Computed values

Calculations on HfMnP (space group P4/nmm, no. 129) with PET-OMat-S (machine-learned potential) (remark: without LO-TO splitting) yield a top optical phonon of 369 cm⁻¹.
With r2SCAN, we obtain for MoSn₂Te₆ (space group R3̄, no. 148) a density of states within about 0.2 eV of the Fermi level of 0.575 states/eV per atom.
With GFN1-xTB (tight binding), we obtain for PbGe₇ (space group Pmm2, no. 25) a bulk modulus of 64 GPa.
With HSE06, we obtain for Au₆SbAsO₈ (space group P23, no. 195) a calculated band gap of 0.0 eV.
Calculations on zinc thiogallate (space group R3̄m, no. 166) with r2SCAN+D3(BJ) yield a density of 3.949 g/cm³, a mean distance to the nearest neighbour of 2.269 Å, a lattice constant a of 3.657 Å, a lattice constant c of 36.28 Å and a shortest distance from Ga to another atom of 2.184 Å. Measurements on ZnGa2S4 (phase not stated) find a density of 3.75 g/cm³ (direct experimental density, not x-ray).
Calculations on GeSb₂S₄ (space group I4̄m2, no. 119) with MACE-MPA-0 (machine-learned potential) yield a volume of 23 Å³ per atom.
With PBE+U, we obtain for KCr₂TiF₁₁ (space group C2/m, no. 12) a lattice constant a of 8.977 Å, a lattice constant b of 7.482 Å, a lattice constant c of 7.220 Å and a β of the conventional cell of 113.8 °.
With MACE-MPA-0 (machine-learned potential), we obtain for TaTiRu₂ (space group P4/mmm, no. 123) a volume of 15 Å³ per atom.
With PBEsol, we obtain for B1 cesium bromide (under biaxial strain of -3% in the (001) plane) a calculated smallest direct gap of 4.244 eV. As measured, unstrained CsBr (Pm-3m) has a band gap of 7.3 eV.
With r2SCAN+rVV10, we obtain for Ba₂SrTi₃O₉ (space group P3̄m1, no. 164) a mean electron mass of 0.62 electron masses.
Calculations on VMoN₂ (space group P6₃/mmc, no. 194) (under biaxial strain of +0.8% in the (0001) plane) with PBE yield a density of states within about 0.2 eV of the Fermi level of 0.322 states/eV per atom, an energy relative to the unstrained cell of 2.541 meV/atom and a mean in-plane stress, positive in tension of 5.475 GPa.
With PBE, we obtain for ordered AlSb₀.₇₅As₀.₂₅ (space group P4̄3m, no. 215) a lowest optical phonon at the zone centre (negative if imaginary) of 68.99 cm⁻¹.